Simulation summary

ordered Sn$_{0.5}$Ge$_{0.5}$Se$_{2}$ [I-4] by DFT-PBE (remark: without LO-TO splitting) -> highest-frequency Γ mode without LO–TO splitting 269 cm^-1
Ga$_{4}$Te$_{2}$SeS [P3m1] by PBEsol+D3(BJ) -> calculated direct band gap 0.281 eV
Al$_{2}$Mg$_{3}$O$_{6}$ [R3m], (0001) biaxial strain, ε = +1.6% by PBE+D3 (remark: doubtful) -> hole effective mass m$_{h}$* harmonically averaged over directions 2.442 mₑ
CsCl-type ruthenium aluminide, at 5 gigapascals by RPBE -> volume per atom 13.5 Å3/atom [measured: RuAl (Pm-3m) at ambient pressure: volume = 13.39 Å³/atom (diffraction)]
CdZnGa4O8 [F-43m] by DFT-PBEsol -> volume per atom 11.0 Å3/atom
ZnTi [R-3m] by PW91 (remark: doubtful: it includes the strain energy of another functional's geometry) -> total energy with respect to the CsCl structure type 151.4 meV atom⁻¹
vacancy-ordered double perovskite cesium hexachlorotellurate [Fm-3m] by GW (G0W0 from PBE) -> calculated electronic band gap 4.23 eV [measured: optical gap = 2.51 eV (powder, optical absorption edge)]
ordered Hf$_{0.5}$Zr$_{0.5}$N [P4/mmm], (100) biaxial strain, ε = +2% by PET-OMAD-S (machine-learned potential) -> energy relative to the unstrained structure 13.08 meV atom⁻¹, mean in-plane stress (negative in compression) 8.690 GPa
Sr5Si3 [I4/mcm], +1.5% biaxial strain in the (001) plane by DFT-r2SCAN -> volume per atom 32.9 Å3/atom [measured: unstrained Sr5Si3 (I4/mcm): volume = 32.17 Å³/atom (298 K, diffraction)]
HfVO4 [I-4m2], spins alternating (110) planes by DFT-PBEsol -> magnetization M 0.00 μ_B/atom
ordered Sn$_{0.1}$Si$_{0.4}$Ge$_{0.5}$ [I-4m2], under uniaxial strain of +0.5% in the [110] direction by GFN1-xTB (tight binding) -> calculated direct band gap 0.246 eV
ZnB₄Pb [Pmmm] by DFT-PBEsol -> volume per atom 11.3 Å3/atom
In2O3 [C2/m] by HSE06@PBE -> calculated electronic band gap 2.19 eV [measured: In2O3 (cubic bixbyite, Ia-3): optical gap = 3.75 eV]
CoMo$_{2}$ [Fm-3m] by DFT-PBE (remark: not the ground state) -> unit cell dimension a 5.734 angstrom, ρ 8.839 g/cm3, mean nearest-neighbour distance 2.483 angstrom
Cr2NbN3 [Immm] by MACE-MPA-0 (machine-learned potential) -> wavenumber of the lowest-lying optical phonon at the Brillouin zone centre (negative if imaginary) -63.53 cm^-1
beta-lithium gallium oxide, (010) biaxial strain, ε = -1% by mBJ -> m$_{e}$* 0.52 mₑ
ordered W$_{0.8}$Mo$_{0.2}$N [Cm], +2% [100] uniaxial strain, lateral dimensions fixed by DFT-PBE -> calculated electronic band gap 0.00 eV
niobium metal by DFT-PBEsol -> bulk modulus 184 GPa [measured: bulk modulus = 170.7 GPa (bcc, 298 K)]
PdSrO$_{2}$ [P4/mmm], using the BaPdO$_{2}$ cell parameters by DFT-PBE -> bulk modulus 63 GPa
InGa3B2P6 [P3m1] by PET-OMAD-S (machine-learned potential) -> wavenumber of the lowest-lying optical phonon at the Brillouin zone centre (negative if imaginary) 41.57 cm^-1
ordered Sn$_{0.5}$Ge$_{0.5}$O$_{2}$ [Pmn2$_{1}$], (001) biaxial strain, ε = -0.8% by DFT-PBE -> volume per atom 11.1 Å3/atom
ReTiSi [P-62m] by DFT-r2SCAN -> DOS within ~0.2 eV of E$_{F}$ 0.222 states/eV per atom
Al$_{3}$YLu$_{2}$O$_{9}$ [Cmmm] by DFT-PBE -> E$_{f}$ -3.16 eV atom⁻¹
anti-K2NiF4-type Ca$_{4}$Sb$_{2}$O, (001)-plane biaxial strain: -3%, cell clamped out of plane by PET-OMat-S (machine-learned potential) -> wavenumber of the lowest-lying optical phonon at the Brillouin zone centre (negative if imaginary) 48.90 cm^-1
MoTaN$_{2}$ [P3m1] by DFT-PBEsol -> ρ 10.29 g/cm3, mean nearest-neighbour distance 1.958 angstrom, unit cell dimension a 3.074 angstrom, length of lattice vector c 6.015 angstrom, avg. NN distance at the Mo site (4 neighbors) 2.031 angstrom
CSi3 [P-4m2], +2.25% shear strain between [100] and [001] by DFT-r2SCAN -> D(E$_{F}$) 0.073 states/eV per atom
B2 MgLa by DFT-PBEsol -> volume per atom 29.9 Å3/atom [measured: volume = 31.17 Å³/atom (diffraction)]
wurtzite InP [P63mc], +4.5% uniaxial strain along [0001], other dimensions held by DFT-PBEsol (remark: without LO-TO splitting) -> highest-frequency Γ mode without LO–TO splitting 301 cm^-1 [measured: unstrained InP (zinc blende, F-43m): highest zone-centre phonon = 305 cm⁻¹ (single crystal, 300 K, Raman scattering)]
Li3Pb [Fm-3m] by MACE-MPA-0 (machine-learned potential) -> volume per atom 19.2 Å3/atom [measured: volume = 18.69 Å³/atom (diffraction)]
PbZrMn$_{2}$O$_{6}$ [R3] by MACE-MPA-0 (machine-learned potential) -> arithmetic mean of the Voigt and Reuss shear moduli 44.48 GPa, Hill-averaged Young's modulus 118.6 GPa, single-crystal elastic constant C11 211.9 GPa, single-crystal elastic constant C12 106.7 GPa, single-crystal elastic constant C13 70.80 GPa, single-crystal elastic constant C33 163.8 GPa
ZnMgAsI [P3m1] by PBE+D3 -> m$_{e}$* 0.16 mₑ
Pb$_{2}$MgTeO$_{6}$ [Fm-3m] by DFT-r2SCAN -> wavenumber of the lowest-lying optical phonon at the Brillouin zone centre (negative if imaginary) -103.7 cm^-1